When KBrF₆ (potassium hexafluorobromate) [R-3] is calculated with r2SCAN meta-GGA, the static dielectric constant is 8.0.
We ran DFT-LDA on Cs₂MgH₄ (cesium magnesium hydride) [I4/mmm] (uniaxial strain ε = -0.8% along [100]) and found that its mean atomic volume is 17.6 A^3/atom. In experiments on unstrained Cs2MgH4 (Pnma), the volume is 23.59 Å³/atom (diffraction).
We ran r2SCAN meta-GGA on Ti₃AlC (titanium aluminum carbide) [Pm-3m] (remark: without LO-TO splitting) and found that its highest phonon wavenumber at q = 0 (without LO–TO splitting) is 693 cm^-1.
When NiAl [P6/mmm] is calculated with HSE06 hybrid DFT, the wavenumber of the lowest-lying optical phonon at the Brillouin zone centre (negative if imaginary) is 139.0 cm^-1.
When MgFePt2 [P4/mmm] (+1% biaxial strain in the (001) plane, other dimensions held) is calculated with HSE06 hybrid DFT, the wavenumber of the lowest-lying optical phonon at the Brillouin zone centre (negative if imaginary) is 72.58 cm^-1.
We ran DFT (PBEsol) on AgAlTe₂ (silver aluminum telluride) [P3m1] and found that its VRH shear modulus G is 16.62 GPa, its VRH-averaged elastic modulus E is 45.48 GPa, its elastic tensor component C11 is 77.68 GPa, its elastic tensor component C12 is 42.30 GPa, its elastic tensor component C13 is 40.94 GPa and its elastic tensor component C33 is 125.0 GPa.
When the La-Zn-Ga compound La₃Zn₂Ga [P4/mmm] is calculated with DFT (PBEsol), the B0 is 53 GPa.
We ran SCAN on the Ta-Cu-Ga-Al compound TaCuGaAl [Pmmm] (remark: doubtful: it includes the strain energy of another functional's geometry) and found that its formation energy per atom is -0.28 eV per atom.
When Zr₄N (zirconium nitride) [Cmmm] is calculated with DFT (PBEsol), the formation energy per atom is -0.78 eV per atom.
We ran MACE-MPA-0 (machine-learned potential) on the Ta-W-Mn compound Ta₂W₃Mn [R-3m] and found that its elastic tensor component C44 is 75.32 GPa, its isotropic Poisson ratio (VRH) is 0.350, its speed of sound (longitudinal, polycrystalline) is 4.888 km/s, its speed of sound (shear waves, polycrystal) is 2.350 km/s and its Debye temperature from elastic constants is 309.9 K.
When ferroelectric orthorhombic hafnium oxide is calculated with HSE06 hybrid DFT, the calculated band-gap energy is 6.06 eV. In the lab, HfO2 (phase not stated) shows a band gap of 6.0 eV (gate dielectric).
We ran DFT-LDA on ordered LaAs₀.₅Sb₀.₅ [P4/mmm] and found that its formation energy per atom is -1.38 eV per atom.
We ran DFT (PBEsol) on YInAl₂N₄ (yttrium indium aluminum nitride) [I-4] (+1.5% equibiaxial strain in (001)) and found that its ΔE vs. the undeformed cell is 1.913 meV atom⁻¹ and its average of the two in-plane principal stresses (tension taken as positive) is 1.504 GPa.
We ran vdW-DF3-opt1 on AgAlSe₂ (silver aluminum selenide) [P4₂/m] and found that its mean atomic volume is 27.7 A^3/atom. Experimentally, AgAlSe2 (I-42d) has a volume of 23.83 Å³/atom (diffraction).
When Zr₂N₂Se [P6₃/mmc] (-0.5% equibiaxial strain in (0001)) is calculated with r2SCAN meta-GGA, the wavenumber of the lowest-lying optical phonon at the Brillouin zone centre (negative if imaginary) is 71.95 cm^-1.
When the Nb-Ni-Ga compound NbNi₄Ga [C2/m] (-2% equibiaxial strain in (010)) is calculated with SevenNet-0 (machine-learned potential), the ΔE vs. the undeformed cell is 3.974 meV atom⁻¹ and the average of the two in-plane principal stresses (tension taken as positive) is -2.634 GPa.